Calculated properties

When TaWC₂ (No. 12) is calculated with r2SCAN, the density of states within about 0.4 eV of the Fermi energy is 0.368 states/eV per atom.
We ran LDA on Ta₂WTiO₈ (No. 6) and found that its density of states within about 0.4 eV of the Fermi energy is 0.476 states/eV per atom.
We ran AM05 on Hf5ZrN6 (P-6m2) (at 4 GPa) and found that its density of states within about 0.4 eV of the Fermi energy is 0.238 states/eV per atom.
We ran WC on TiMo₂NbO₈ (No. 35) and found that its density of states within about 0.4 eV of the Fermi energy is 0.441 states/eV per atom.
When Ti₂S₂SeTe (No. 156) is calculated with PBE, the density of states within about 0.4 eV of the Fermi energy is 0.606 states/eV per atom.
When MnFeCo2Pt2Ni2 (P4/mmm) (+2.4% biaxial strain in the (001) plane) is calculated with r2SCAN, the density of states within about 0.4 eV of the Fermi energy is 0.687 states/eV per atom, the spin polarisation near the Fermi level is -52.02 % and the maximum local spin moment is 3.716 Bohr magnetons.
When CSi₂ (No. 156) is calculated with WC, the density of states within about 0.4 eV of the Fermi energy is 0.203 states/eV per atom.
When LaAl₃C₃ (No. 194) is calculated with PBE, the density of states within about 0.4 eV of the Fermi energy is 0.168 states/eV per atom.
We ran PBEsol on Pt₁₀Tl₂AsP (No. 47) and found that its density of states within about 0.4 eV of the Fermi energy is 0.252 states/eV per atom, its G_VRH is 59.09 GPa and its E_VRH is 162.6 GPa.
We ran PW91 on Pb₂CuB₂O₆ (No. 166) (P = 12 GPa) and found that its density of states within about 0.4 eV of the Fermi energy is 0.202 states/eV per atom, its spin polarisation near the Fermi level is -82.34 % and its maximum local spin moment is 0.661 Bohr magnetons.
When MoW₂S₉ (No. 65) is calculated with WC, the density of states within about 0.4 eV of the Fermi energy is 0.615 states/eV per atom.
When Pt₃PdSi₂ (No. 38) (+2% isotropic strain within the (010) plane) is calculated with PBEsol, the density of states within about 0.4 eV of the Fermi energy is 0.190 states/eV per atom, the elastic strain energy is 5.487 meV atom⁻¹ and the average in-plane stress (tensile positive) is 2.725 GPa.
When MnB₂ (No. 191) is calculated with PBEsol, the density of states within about 0.4 eV of the Fermi energy is 0.271 states/eV per atom and the maximum local spin moment is 2.133 Bohr magnetons. Experimentally, it has an ordered moment of 2.6 μB (powder, for Mn, neutron diffraction).
We ran PBEsol on Nb₈CN₇ (No. 12) (+0.5% axial strain in the [100] direction) and found that its density of states within about 0.4 eV of the Fermi energy is 0.272 states/eV per atom, its elastic strain energy is 0.358 meV atom⁻¹ and its axial stress under uniaxial loading (tensile positive) is 2.517 GPa.
We ran LDA on Ga2ScB3As6 (P3m1) and found that its density of states within about 0.4 eV of the Fermi energy is 0.465 states/eV per atom.
We ran optB88-vdW on TiReSe₄ (No. 11) and found that its density of states within about 0.4 eV of the Fermi energy is 0.423 states/eV per atom.
We ran LDA on Ru₂Co₂Cu₃Al₇ (No. 99) and found that its density of states within about 0.4 eV of the Fermi energy is 0.414 states/eV per atom and its maximum local spin moment is 0.002 Bohr magnetons.
We ran PBE on LiMg₂O₄ (No. 74) (remark: doubtful) and found that its density of states within about 0.4 eV of the Fermi energy is 0.159 states/eV per atom.
When ZrTa₂N₃ (No. 12) (+1.5% axial strain in the [001] direction) is calculated with PBE, the density of states within about 0.4 eV of the Fermi energy is 0.396 states/eV per atom, the elastic strain energy is 2.489 meV atom⁻¹ and the axial stress under uniaxial loading (tensile positive) is 4.505 GPa.
We ran r2SCAN on TaNb₅N₆ (No. 44) (uniaxial [001] strain of -3%, laterally clamped) and found that its density of states within about 0.4 eV of the Fermi energy is 0.098 states/eV per atom, its elastic strain energy is 20.20 meV atom⁻¹ and its axial stress under uniaxial loading (tensile positive) is -19.98 GPa.
We ran r2SCAN on Ti₂WMoAl₁₂ (No. 123) and found that its density of states within about 0.4 eV of the Fermi energy is 0.278 states/eV per atom.
We ran PBE on GeSi₃C₃Sn (No. 6) (-0.75% axial strain in the [001] direction) and found that its density of states within about 0.4 eV of the Fermi energy is 0.110 states/eV per atom, its elastic strain energy is 0.625 meV atom⁻¹ and its axial stress under uniaxial loading (tensile positive) is -1.694 GPa.
When VCo₆Ge₃Si₃ (No. 183) is calculated with PW91, the density of states within about 0.4 eV of the Fermi energy is 0.732 states/eV per atom, the spin polarisation near the Fermi level is 2.86 % and the maximum local spin moment is 0.564 Bohr magnetons.
We ran LDA on HfZrN₂ (No. 43) and found that its density of states within about 0.4 eV of the Fermi energy is 0.255 states/eV per atom.